PBE gives trigonal FeIrNi<sub>2</sub> [P-3m1] a mass per unit volume of 12.27 g/cm^3, a mean nearest-neighbour distance of 2.538 Å, a cell length a of 2.624 Å, a cell parameter along the c axis of 8.293 Å and a mean distance between the iridium site and the 12 closest atoms of 2.626 Å.
PBEsol predicts that cubic NbW [Pm-3m] has a volume per atom of 16.4 Å³/atom.
PBE gives trigonal In<sub>8</sub>N<sub>5</sub>P<sub>3</sub> [P3m1] (+3% equibiaxial strain in (0001), other strain components zero) an E<sub>strain</sub> of 18.56 meV per atom and a ⟨σ<sub>∥</sub>⟩ (tension positive) of 4.999 GPa.
PBEsol predicts that hexagonal TiSiC<sub>2</sub> [P6<sub>3</sub>mc] has a cell length a of 3.226 Å, a cell parameter along the c axis of 10.28 Å, a mass per unit volume of 3.581 g/cm^3 and a mean nearest-neighbour distance of 1.915 Å.
PW91 gives hexagonal MnTe [P6<sub>3</sub>/mmc] (at 3 gigapascals) a net magnetic moment μ of 0.00 μB per atom.
rev-vdW-DF2 gives c-BN a volume per atom of 5.9 Å³/atom. Experiment gives it a volume of 5.91 Å³/atom (diffraction).
PET-OMAD-S (machine-learned potential) gives cubic ZrC [F-43m] (same cell size and shape as SnC) a bulk modulus of 153 GPa. Measurements on unstrained ZrC (NaCl type, Fm-3m) find a bulk modulus of 227.9 GPa.
PBEsol gives hexagonal W<sub>4</sub>Mo<sub>3</sub>N<sub>7</sub> [P-6m2] ((11-20) in-plane biaxial strain of -2.4%) a volume per atom of 9.7 Å³/atom.
r2SCAN gives PbCaZrHfO6 [F-43m] a calculated direct gap E<sub>g</sub>,dir of 3.630 eV.
EAM (force field) gives trigonal NiAgCu<sub>2</sub> [P-3m1] a bulk modulus of 116 GPa.
rev-vdW-DF2 predicts that monoclinic InCrBr<sub>3</sub> [P2<sub>1</sub>/c] ((001) in-plane biaxial strain of -1%) has a volume per atom of 28.0 Å³/atom.
PBE gives cubic Pt<sub>3</sub>Ni [Pm-3m] (same cell size and shape as Fe<sub>3</sub>Ni) (remark: doubtful) a density of electronic states g(E) within roughly 0.2 eV on either side of the Fermi level of 1.271 states/eV per atom.
PBE gives Ti2WMoS8 [P3m1] a density of electronic states g(E) within roughly 0.4 eV on either side of the Fermi level of 0.192 states/eV per atom.
LAK gives trigonal IrCuAl [P3m1] (at 9 gigapascals) a density of electronic states g(E) within roughly 0.2 eV on either side of the Fermi level of 0.403 states/eV per atom and an average Fermi velocity of 6.178 10⁵ m/s.
LDA gives hexagonal VSeS [P-6m2] (remark: doubtful: it includes the strain energy of another functional's geometry) a formation energy per atom of -0.94 eV/atom.
mBJ gives HgZn5Se6 [Pm] (+1% biaxial strain in the (001) plane) a calculated direct gap E<sub>g</sub>,dir of 1.899 eV.